omeiite (OsAs2) (space group Pnnm) by r2SCAN -> Debye temperature ΘD from the average sound velocity 445.1 K
antifluorite Na₂S (space group Fm3̄m), (001) biaxial strain, ε = -0.8% by LDA -> frequency of the lowest Γ-point optical mode (negative values denote imaginary frequencies) 197.2 cm⁻¹
cubic double perovskite Ba₂CaMoO₆, (001) biaxial strain, ε = +3% by HSE06@PBE -> calculated minimum direct band gap 3.864 eV
In₅PS₄Cl₂ (space group Amm2) by r2SCAN (remark: doubtful) -> electron effective mass 0.79 m_e
LiPbBi (space group F4̄3m) by MACE-MPA-0 (machine-learned potential) -> VRH shear modulus G 1.80 GPa, Young's modulus (Voigt–Reuss–Hill average) 5.28 GPa, elastic constant C11 32.26 GPa, elastic constant C12 26.53 GPa, elastic constant C44 1.30 GPa, isotropic Poisson ratio (VRH) 0.469
CsCdBr3 (space group P63/mmc), +2% uniaxial strain along [11-20] by PBE -> volume 37.7 Å³/atom; vs experimental value: unstrained CsCdBr3 (P63mc): volume = 34.87 Å³/atom (293 K, diffraction)
ordered Ga₀.₇₅Al₀.₂₅Sb₀.₂₅As₀.₇₅ (space group Pm) by PBEsol -> average nearest-neighbor distance at the 4-coordinate Sb site 2.608 Å
ordered AgTa₀.₅Nb₀.₅O₃ (space group R3), (0001) biaxial strain, ε = -1% by MACE-MPA-0 (machine-learned potential) -> volume 12.5 Å³/atom